Simulation summary

Within GGA-PBE, PtPdSi2 (platinum palladium silicide) (Pmc21) ((001)-plane biaxial strain: -3%) (remark: doubtful: the k-mesh, or the interpolation on it, may be too coarse) is found to have a density of states within about 0.2 eV of the Fermi level of 0.259 states/eV per atom.
YAlO3 (yttrium aluminum oxide) (Imma) was studied in r²SCAN, where its lattice constant a equals 5.202 Å, its lattice constant b equals 7.412 Å, its lattice constant c equals 5.243 Å, its density equals 5.385 g/cm³, its mean distance to the nearest neighbour equals 1.956 Å and its shortest distance from Al to its first shell of neighbours equals 1.880 Å. In experiments on YAlO3 (perovskite, Pnma), the density is 5.35 g/cm³ (from unit-cell volume).
intermetallic TaNb (Pm-3m) was studied in MACE-MPA-0 (machine-learned potential), where its longitudinal speed of sound in a polycrystal equals 4.016 km/s, its transverse speed of sound in a polycrystal equals 1.272 km/s and its elastic Debye temperature equals 163.8 K. In the lab, TaNb (alloy, Im-3m) shows a Debye temperature of 239 K (calorimetric, T³ term of normal-state heat capacity).
Sr2WMoO6 (strontium tungsten molybdenum oxide) (Fm-3m) was studied in GGA-PBEsol (remark: doubtful), where its bulk modulus equals 200 GPa.